DFT results

- HfZr2N3 (I4/mmm, tetragonal): PET-OMat-S (machine-learned potential) (remark: without LO-TO splitting) highest phonon wavenumber at q = 0 (without LO–TO splitting) 487 1/cm
- Ru2Ge (P63/mmc, hexagonal), under an applied pressure of 4.5 GPa: r²SCAN atomic volume 13.8 A^3/atom
- MgSb2O6 (P-421m): MACE-MPA-0 (machine-learned potential) Debye temperature from elastic constants 529.9 K
- WPtSe4, two-dimensional crystal: GGA-PBEsol WF 4.86 eV
- BeCo2O3 (Imm2, orthorhombic), -2% isotropic strain within the (001) plane: GGA-PBE a 2.878 Å, unit cell dimension b 8.910 Å, c 4.484 Å, density 5.051 g cm⁻³, mean nearest-neighbor separation 1.739 Å, shortest center-to-vertex distance in the O coordination polyhedron 1.637 Å
- cubic RbPbI3 (Pm-3m): revPBE atomic volume 54.7 A^3/atom
- ordered SnHf0.5Ti0.5O3 (Pmm2, orthorhombic), using the Ge2HfTiO6 cell parameters: GGA-PBE (remark: doubtful) directional harmonic mean hole mass ⟨1/mh*⟩⁻¹ 0.457 m₀
- Ni5Cu3Al4 (P3m1, trigonal), using the Ni5Cu3In4 cell parameters: GGA-PBEsol DOS within ~0.4 eV of EF 0.586 states/eV per atom
- AgAuO (Cmme, orthorhombic): r2SCAN+D4 atomic volume 17.4 A^3/atom
- InGa2As2Sb (Imm2, orthorhombic), +2% isotropic strain within the (001) plane: GGA-PBEsol a 4.274 Å, unit cell dimension b 12.91 Å, c 5.826 Å, density 5.431 g cm⁻³, mean nearest-neighbor separation 2.531 Å, shortest center-to-vertex distance in the Sb coordination polyhedron 2.659 Å
- MgZn2O3 (Cmc21, orthorhombic), Cmc21 ordered phase, 44% dissimilar pairs: GGA-PBE calculated lowest direct bandgap 1.434 eV; vs experimental value: MgZn2O3 (alloy, P63mc): band gap 3.99 eV (film, optical transmission)
- Tb2Co12P7 (P-6, hexagonal): GGA-PBE ΔHf -0.81 eV atom⁻¹